We ran PBEsol+DMFT on tetragonal RhPt2Zn (1 0 0) (I4/mmm, #139) (5.8 Å film) and found that its theoretical energy band gap is 0.00 eV.
When an oxygen atom occupying a nitrogen lattice site (3-fold site) in a sheet of W2N3 (1 in 21) is calculated with DFT-HSE06, the substitution energy E_sub is -3.40 eV.
When tetragonal SrHF (1 0 1) (P4/nmm, #129) (13.3 Å film) is calculated with DFT (LDA), the ionization potential is 4.84 eV.
We ran DFT (LDA) on tetragonal YScAg4 (1 0 1) (P4/mmm, #123) (10.0 Å film) (remark: doubtful: it includes the strain energy of another functional's geometry) and found that its surface energy is 1.69 J/m^2.
We ran rev-vdW-DF2 on a nanosheet of 2H-CdI2 (1 layer) and found that its theoretical smallest direct gap is 2.554 eV. In experiments on CdI2 (P63mc), the smallest direct gap is 3.8 eV (at an unstated temperature, by optical reflectivity, on a single crystal).
When orthorhombic Cs2PdH2 (0 0 1) (Pnnm, #58) (16.3 Å film) is calculated with HISS+SOC, the theoretical energy band gap is 2.41 eV.
We ran DFT-PBEsol on a neutral Mg vacancy in Mg4RhNi (I422) (24-atom cell) and found that its near-Fermi-level density of states (DOS, window half-width ≈ 0.4 eV) is 0.512 states/eV per atom.
When Mn5Fe (Cmmm) is calculated with MEAM (force field), the compression modulus is 141 GPa.
We ran HISS+SOC on cubic NaLi2Sb (1 1 0) (Fm-3m, #225) (21.5 Å film) (remark: doubtful: it includes the strain energy of another functional's geometry) and found that its surface energy is 0.51 J/m^2.
We ran HSE12 on a cobalt atom occupying a zinc lattice site in anti-bixbyite Zn3N2 (1 in 24) and found that its theoretical largest gap near E_F is 1.261 eV, its theoretical E_LUMO − E_HOMO is 1.261 eV, its total spin magnetic moment of the cell is 3 μB and its largest local magnetic moment (spin contribution) is 2.544 μB. Experimentally, Zn3N2 (cubic anti-bixbyite, Ia-3) has a band gap of 1.15 eV (film, optical transmittance and reflectance).
We ran DFT-r2SCAN on Mg5Rh6Sn (C2/m) and found that its unit-cell edge length a is 4.399 Å, its unit-cell edge length b is 13.18 Å and its cell parameter along the c axis is 6.211 Å.
When MgGa5AlN2P5 (P1) (middle pair) is calculated with DFT-HSE06 (remark: doubtful), the theoretical largest gap near E_F is 1.145 eV.
We ran DFT-r2SCAN on Hf2MnRh (P4/mmm) and found that its average volume per atom is 16.2 Å3/atom.
When a neutral Cu interstitial in Li2MoOF5 (Cm) (27-atom cell) is calculated with r2SCAN+D3(BJ)-ATM, the theoretical largest gap near E_F is 0.684 eV and the theoretical E_LUMO − E_HOMO is 0.052 eV.
When Al5GaNP3As2 (Pm) is calculated with DFT-HSE06, the theoretical energy band gap is 0.89 eV.
We ran MS0 on a phosphorus atom occupying an oxygen lattice site (site 3 of 5) in monoclinic MgCrO4 (C2/m, #12) (1 in 32) and found that its total spin magnetic moment of the cell is 3 μB and its largest local magnetic moment (spin contribution) is 0.944 μB.
When an iodine atom occupying a sulfur lattice site (site 2 of 3) in orthorhombic NaScP2S6 (Fdd2, #43) (1 in 24) is calculated with SOGGA, the total spin magnetic moment of the cell is 1 μB and the largest local magnetic moment (spin contribution) is 0.194 μB.
When the neutral nickel vacancy in tetragonal PuNi2Si2 (I4/mmm, #139) (40-atom cell) is calculated with DFT-PBEsol, the near-Fermi-level density of states (DOS, window half-width ≈ 0.4 eV) is 1.742 states/eV per atom, the total spin magnetic moment of the cell is 0.001 μB and the largest local magnetic moment (spin contribution) is 4.671 μB.
We ran DFT-r2SCAN on ZnSiO3 (Pnc2) and found that its directionally averaged hole effective mass (harmonic mean) is 1.762 m_0.
When cubic ordered Ta0.25Nb0.75Fe3 (Im-3m, #229) is calculated with OFR2 (remark: doubtful: it includes the strain energy of another functional's geometry), the ΔE_f is 0.04 eV atom⁻¹.
When Se substituting for O (next to 2 Ca and 2 Sn) in CaSnO3 (Pnma) (1 in 24) is calculated with MS1 (remark: doubtful: it includes the strain energy of another functional's geometry), the substitution energy E_sub is 4.91 eV.
We ran DFT-r2SCAN on orthorhombic MgGaNO (1 0 0) (Pca2_1, #29) (14.0 Å film) and found that its surface energy is 1.68 J/m^2.
When hexagonal SnAs (10-10) (P6_3/mmc, #194) (13.7 Å film) is calculated with DFT-HSE06 (remark: doubtful: it includes the strain energy of another functional's geometry), the surface energy is 0.50 J/m^2.
When monoclinic ordered Mg0.5Cd0.5Te0.25Se0.75 (C2, #5) is calculated with DFT-HSE06, the CBM effective mass is 0.17 m_0.